Simulation summary

Sc6Zn5Si in Cmmm
functional: PBEsol
calculated VBM–CBM gap: 0.00 eV

Cu2CdO4 (copper cadmium oxide) in I41/a, no. 88, under biaxial strain of +3% in the (001) plane
functional: PBEsol
calculated smallest direct gap: 0.395 eV

In-Ga compound InGa2 in I4/mmm, no. 139, +1% axial strain in the [100] direction
functional: HSEsol
remark: doubtful: differences from other cells or methods may come from unequal k-meshes, smearings or other settings
mean atomic volume: 20.4 Å^3/atom

Sn3P4 (tin phosphide) in P-43m, no. 215
functional: PBEsol
incompressibility: 43 GPa

CrTa4NbC6 (chromium tantalum niobium carbide) in P2/m, no. 10
functional: PBEsol+SOC
magnetic moment: 0.15 μB per atom

Ta-Co compound TaCo in R-3m, no. 166
functional: r²SCAN
electronic density of states near the Fermi level (within about 0.2 eV): 0.858 states/eV per atom
average Fermi velocity: 4.337 10⁵ m/s
spin polarisation in the vicinity of the Fermi level: -11.59 %
largest single-site spin moment (m_max): 1.632 Bohr magnetons
ΔE (vs. Pnma phase): 392.4 meV per atom

Hf2N2Se in Immm, no. 71
functional: HSE06+BSE
reflectivity R(λ = 589 nm): 25.27 %
refractive index at 589 nm: 3.022

NaH in P63/mmc
functional: PBEsol
remark: without LO-TO splitting
highest phonon wavenumber at q = 0 (without LO–TO splitting): 807 1/cm
measured: NaH (Fm-3m): highest zone-centre phonon 500.3 cm⁻¹ (powder, zone-centre TO phonon)

Ga8As3Sb5 in R3m, no. 160, constrained to the In8As3Sb5 lattice
functional: r²SCAN
electronic density of states near the Fermi level (within about 0.4 eV): 0.088 states/eV per atom

infinite-layer SrCuO2 in P4/mmm, no. 123, pressurized to 8 GPa
functional: r²SCAN
lattice parameter a: 3.853 Å
length of lattice vector c: 3.339 Å
ρ: 6.136 g/cc
average distance from each atom to its closest neighbor: 2.082 Å
smallest first-neighbour distance of oxygen: 1.926 Å
maximum first-shell bond length around oxygen: 1.926 Å
measured: SrCuO2 (Cmcm) at ambient pressure: density 5.32 g/cm³ (single crystal, X-ray density); SrCuO2 (P4/mmm) at ambient pressure: a = 3.926, c = 3.432 Å (powder)

Ta-Ag-Ni compound Ta2Ag9Ni in P4/mmm, no. 123
functional: SevenNet-0 (machine-learned potential)
remark: doubtful: it relaxed to a cell whose proportions differ from the given one's by over 8%
formation energy from the elements: 0.35 eV atom⁻¹

LaCrH6 (lanthanum chromium hydride) in R-3m, no. 166
functional: MACE-MPA-0 (machine-learned potential)
remark: not the ground state; without LO-TO splitting
highest phonon wavenumber at q = 0 (without LO–TO splitting): 1685 1/cm

SrTiNiAs2 (strontium titanium nickel arsenide) in I-4m2, no. 119, constrained to the SrVNiAs2 lattice
functional: HISS
remark: doubtful
calculated VBM–CBM gap: 0.45 eV

Ag2TeCl6 in R-3, no. 148, under biaxial strain of +0.5% in the (11-20) plane
functional: r2SCAN+D3(BJ)
calculated VBM–CBM gap: 2.74 eV

Zr6CuZn in Pm-3
functional: PET-OMat-S (machine-learned potential)
softest optical mode frequency at q = 0 (negative if unstable): 94.12 1/cm

Ca4Ti3O10 (calcium titanium oxide) in I4/mmm, no. 139, pressurized to 20 GPa
functional: MACE-MPA-0 (machine-learned potential)
mean atomic volume: 11.0 Å^3/atom

TiCo5Ge4 in P4/mmm
functional: PBEsol
reflectivity R(λ = 589 nm): 53.29 %
refractive index at 589 nm: 3.446
absorption index k at 589 nm: 3.122
refractive index at 193 nm: 1.541
absorption index k at 193 nm: 3.038

IrAl2BiO8 (iridium aluminum bismuth oxide) in Cmmm, no. 65
functional: TM
electronic density of states near the Fermi level (within about 0.4 eV): 0.222 states/eV per atom
spin polarisation in the vicinity of the Fermi level: 5.29 %
largest single-site spin moment (m_max): 0.857 Bohr magnetons

MgPb3Se2Te2 in Cmmm
functional: SCAN
photon energy at which the absorption coefficient reaches 10 μm⁻¹: 1.665 eV
reflectivity R(λ = 589 nm): 53.55 %
refractive index at 589 nm: 5.726
absorption index k at 589 nm: 2.016
refractive index at 193 nm: 1.325
absorption index k at 193 nm: 1.323

Nb4V4Ru4Al3Ga in P-43m, no. 215
functional: MS-PBEl
magnetic moment: 0.74 μB per atom

SnGe4Se3Te2 in I4mm, no. 107
functional: HSEsol
calculated VBM–CBM gap: 0.56 eV

NaFeClBr3 in P1
functional: PBEsol
magnetic moment: 0.00 μB per atom

C6H4F8N2O6 in P-1, no. 2
functional: rVV10
mean atomic volume: 10.5 Å^3/atom
measured: volume 11.69 Å³/atom (293 K, diffraction)

La2ScFeO6 in P-6m2
functional: HSEsol
calculated VBM–CBM gap: 2.08 eV

CoNi7B4 (cobalt nickel boride) in Amm2, no. 38, +2% axial strain in the [001] direction
functional: r²SCAN
magnetic moment: 0.12 μB per atom

La3LuSc2O9 (lanthanum lutetium scandium oxide) in P3m1, no. 156, under biaxial strain of -2% in the (0001) plane
functional: r²SCAN
E_strained − E_unstrained: 9.718 meV per atom
mean biaxial stress (tension positive): -5.464 GPa

AlGaNb2O8 (aluminum gallium niobium oxide) in Cm, no. 8
functional: HSE12s
calculated smallest direct gap: 5.603 eV

Sr2Ag2PtO2Se2 in I4/mmm
functional: PBEsol
calculated VBM–CBM gap: 0.00 eV

C6H6In2F2O4 in P-1, no. 2, pressurized to 2 GPa
functional: HSE06+D3
mean atomic volume: 10.1 Å^3/atom

HoSH in P-6m2, no. 187
functional: LDA
magnetic moment: 1.32 μB per atom

Yb2O2S in P-3m1, no. 164, pressurized to 6 GPa
functional: SG4
mean atomic volume: 14.4 Å^3/atom

CsMnC3N3 in Fm-3m, no. 225, -1.5% axial strain in the [111] direction
functional: WC
magnetic moment: 0.12 μB per atom